GePt3Si in #63 by r²SCAN-L (remark: doubtful: it includes the strain energy of another functional's geometry) => ΔE_f -0.47 eV/atom
MgTe in F-43m by AFQMC => volume per atom 33.4 Å³/atom; vs experimental value: MgTe (P63mc): volume 32.42 Å³/atom (diffraction)
CdHfO4Zn in #38 by M11-L (remark: doubtful) => directionally averaged hole effective mass (harmonic mean) 1.830 m_0
Mg2CoZn2Hg in C2/m, on the lattice of Mg2CoZn2Cu by DFT-r2SCAN => lowest zone-centre optic mode frequency (negative when imaginary) 36.24 cm-1
BiInS3 in P21/m, +0.8% biaxial strain in the (010) plane by PET-OMat-S (machine-learned potential) => volume per atom 26.8 Å³/atom
A15 Cr3Si by BLYP => volume per atom 12.0 Å³/atom; vs experimental value: volume 11.81 Å³/atom (diffraction)
Hf2NTiV in #123 by DFT-HSE06 => density of states N(E) averaged over approximately E_F ± 0.2 eV 0.504 states/eV per atom
ordered Ge0.4Sn0.6 in #160, +4.5% biaxial strain in the (0001) plane by GFN1-xTB (tight binding) => volume per atom 30.9 Å³/atom